- orthorhombic Co3F8 in Cmmm: r2SCAN maximum magnetic moment on an individual atom 2.95 Bohr magnetons, μ0M 0.00 T, magnitude of the spin polarization at the Fermi level 0.0 %, energy by which FM order is favored over the best competing order -3 meV per magnetic atom
- orthorhombic FrMnF6 in Pbca: r²SCAN+U (remark: the magnetic order is undecided) maximum magnetic moment on an individual atom 1.85 Bohr magnetons, μ0M 0.16 T, energy by which FM order is favored over the best competing order 0.0 meV per magnetic atom
- V4S9Br4 in P4/nmm: r²SCAN+rVV10 maximum magnetic moment on an individual atom 1.28 Bohr magnetons, μ0M 0.00 T, energy by which FM order is favored over the best competing order -44 meV per magnetic atom
- monoclinic NaLiMn2O4 in C2/m: r²SCAN+rVV10 maximum magnetic moment on an individual atom 3.18 Bohr magnetons, μ0M 0.00 T, energy by which FM order is favored over the best competing order -80.7 meV per magnetic atom
- orthorhombic Co3OCl4 in I212121: r²SCAN+U maximum magnetic moment on an individual atom 2.47 Bohr magnetons, μ0M 0.00 T, energy by which FM order is favored over the best competing order -41 meV per magnetic atom
- NaNiO2 in P2/c: r²SCAN+U maximum magnetic moment on an individual atom 1.67 Bohr magnetons, μ0M 0.00 T, energy by which FM order is favored over the best competing order -2 meV per magnetic atom [experiment: NaNiO2 (monoclinic Jahn-Teller distorted layered structure, C2/m): ordered moment 1 μB (powder, for Ni, neutron diffraction)]
- tetragonal CsFeF4 in I-42m: r²SCAN+U (remark: the magnetic order is undecided) maximum magnetic moment on an individual atom 3.85 Bohr magnetons, μ0M 0.41 T, energy by which FM order is favored over the best competing order 0.2 meV per magnetic atom
- trigonal MnAs2O6 in P-31m: r²SCAN+rVV10 maximum magnetic moment on an individual atom 4.28 Bohr magnetons, μ0M 0.00 T, energy by which FM order is favored over the best competing order -8 meV per magnetic atom
- orthorhombic manganese monoxide in Pmn21: r2SCAN maximum magnetic moment on an individual atom 3.86 Bohr magnetons, μ0M 0.00 T, energy by which FM order is favored over the best competing order -239 meV per magnetic atom [experiment: MnO (Fm-3m): ordered moment 4.58 μB (for Mn)]
- orthorhombic CsMnScSe3 in Cmcm: r²SCAN+rVV10 maximum magnetic moment on an individual atom 4.05 Bohr magnetons, μ0M 0.00 T, energy by which FM order is favored over the best competing order -98.8 meV per magnetic atom
- tetragonal ThFe8Be4 in I4/mmm: r2SCAN maximum magnetic moment on an individual atom 2.59 Bohr magnetons, μ0M 1.37 T, magnitude of the spin polarization at the Fermi level 24 %, energy by which FM order is favored over the best competing order 57 meV per magnetic atom
- monoclinic cobalt(III) fluoride in C2/c: HSE06 maximum magnetic moment on an individual atom 3.17 Bohr magnetons, μ0M 0.00 T, energy by which FM order is favored over the best competing order -138 meV per magnetic atom [experiment: CoF3 (R-3c): ordered moment 4.4 μB (for Co, 4.2 K)]